First-principles data

At the GGA-PBEsol level, BaSrZr2O6 in I-42m shows a theoretical energy gap of 3.54 eV.

According to HSE, KLiSeO4 in F-43m has a theoretical energy gap of 5.83 eV.

According to r2SCAN-L, RuTi2 in I4/mmm has a theoretical energy gap of 0.00 eV.

According to HSE, CsAuZnTe2 in Cmme has a theoretical energy gap of 2.18 eV.

At the r²SCAN level, CdSnF6 in Fm-3m shows a theoretical energy gap of 4.70 eV.

At the r²SCAN level, W3NbMo2Ru3Ni3 in P-1 shows a theoretical energy gap of 0.00 eV.

According to HSE, Mg4Te7O in R3 has a theoretical energy gap of 1.07 eV.

According to HSE, AgCu2 in I4/mcm has a theoretical energy gap of 0.00 eV.

At the HSE level, ordered Si0.5Ge0.1Sn0.4 in R3m (4 GPa) shows a theoretical energy gap of 0.36 eV.

As measured, PbFe0.5Nb0.5O3 (perovskite, Cm) has a band gap of 2.67 eV (ceramic). At the GGA-PBEsol level, Pb2FeNbO6 in P4/mmm shows a theoretical energy gap of 0.00 eV.

At the GW (G0W0 from HSE06) level, AgBS2 in P21 shows a theoretical energy gap of 2.48 eV.

In experiments on Ta2Si (I4/mcm), the band gap is 0 eV (metallic, no gap). At the r2SCAN-L level, Ta2Si in I4/mcm shows a theoretical energy gap of 0.00 eV.